Computed values

With DFT-PBEsol, we obtain for RbK3Zn2Se4 (space group Cm) an atomic volume of 29 Å3/atom. With EAM (force field), we obtain for Al2Ta3 (space group P4/mbm, no. 127) an atomic volume of 18 Å3/atom. Calculations on HfPd5 (space group Cmmm, no. 65) with DFT-r2SCAN yield an atomic volume of 16 Å3/atom. Calculations on In5GaAsPSb4 (space group Cm) with r2SCAN+D3(BJ) yield an atomic volume of 31 Å3/atom. With GFN1-xTB (tight binding), we obtain for Si4GeSn3 (space group Cmm2) (remark: doubtful: this method may have relaxed the cell to another structure than the given one) an atomic volume of 25 Å3/atom. With DFT-PBEsol, we obtain for magnesium hexafluorostannate (space group Fm-3m, no. 225) (at 16 GPa) an atomic volume of 13 Å3/atom. Calculations on Ag3CuTi2 (space group P-6m2, no. 187) with EAM (force field) yield an atomic volume of 17 Å3/atom. Calculations on BiSbSc2 (space group P63/mmc, no. 194) (+1% biaxial strain in the (0001) plane) with DFT-HSE06 yield an atomic volume of 27 Å3/atom. With revTPSS, we obtain for PbSn3Se4 (space group Cmmm) an atomic volume of 27 Å3/atom. With DFT-r2SCAN, we obtain for ordered Cd0.2Zn0.8Te (space group R3m, no. 160) an atomic volume of 30 Å3/atom. Calculations on In3N4Ti (space group Pm, no. 6) with GFN1-xTB (tight binding) yield an atomic volume of 15 Å3/atom. Calculations on CGa2Hf6 (space group P4/mmm, no. 123) with HSE12s yield an atomic volume of 19 Å3/atom. Calculations on C2CsCu (space group P4/mmm, no. 123) with PET-OMat-S (machine-learned potential) yield an atomic volume of 29 Å3/atom. Calculations on Hf2O8SnTi (space group Cmm2, no. 35) with DFT-PBEsol yield an atomic volume of 12 Å3/atom. With PET-MAD-S 1.6 (machine-learned potential), we obtain for F4Fr5H (space group I4/m, no. 87) an atomic volume of 30 Å3/atom. With DFT-PBEsol, we obtain for Al3PSb2 (space group Imm2, no. 44) (+4.5% biaxial strain in the (001) plane) an atomic volume of 27 Å3/atom. Calculations on NbPd2 (space group Immm, no. 71) with PET-OMat-S (machine-learned potential) yield an atomic volume of 16 Å3/atom. Calculations on K2AuBi (space group Cmcm) with AM05 yield an atomic volume of 36 Å3/atom. With OFR2, we obtain for ordered Si0.5Ge0.25Sn0.25 (space group P3m1, no. 156) (at 1.5 GPa) an atomic volume of 23 Å3/atom. With LAK, we obtain for PdGa (space group Pm-3m) an atomic volume of 15 Å3/atom. Measurements on PdGa (P213) find a volume of 14.68 Å³/atom (295 K, diffraction). With DFT-r2SCAN, we obtain for Al4Se3Sr2Te5 (space group P1, no. 1) an atomic volume of 31 Å3/atom. Calculations on Cr2MgO6Sn (space group R3, no. 146) with r2SCAN+rVV10 yield an atomic volume of 10 Å3/atom. Calculations on MgN2Ta (space group I41/amd, no. 141) with DFT-HSE06 yield an atomic volume of 10 Å3/atom. Calculations on AlBP2 (space group R3m) (at 8 GPa) with DFT-r2SCAN yield an atomic volume of 15 Å3/atom. With vdW-DF2, we obtain for AsB4NP2 (space group Pmm2, no. 25) an atomic volume of 12 Å3/atom. Calculations on Hf2In2N (space group R-3m, no. 166) with MACE-MPA-0 (machine-learned potential) yield an atomic volume of 19 Å3/atom. Calculations on gallium(II) sulfide (space group R3m, no. 160) (-1.5% biaxial strain in the (0001) plane) with PET-OMat-S+D3(BJ) (machine-learned potential) yield an atomic volume of 21 Å3/atom. Experiment gives unstrained GaS (P63/mmc) a volume of 21.57 Å³/atom (diffraction). With HSE12s, we obtain for FeSi-type cobalt monosilicide (+1.2% uniaxial strain along [110]) an atomic volume of 10 Å3/atom. Calculations on AlGe2Sb (space group I-42d) (-0.8% biaxial strain in the (001) plane) with MS1 yield an atomic volume of 26 Å3/atom. Calculations on Pd3TaTi4 (space group P4/mmm, no. 123) with DFT-HSE06 yield an atomic volume of 16 Å3/atom. Calculations on δ-gallium(II) selenide (+2% uniaxial strain along [1-100]) with PET-OMat-S+D3(BJ) (machine-learned potential) yield an atomic volume of 25 Å3/atom. In experiments on unstrained GaSe (P63mc), the volume is 24.41 Å³/atom (diffraction). Calculations on FeNi3Al4 (space group P4/mmm) (-1.2% biaxial strain in the (100) plane) with DFT-PBEsol yield an atomic volume of 12 Å3/atom.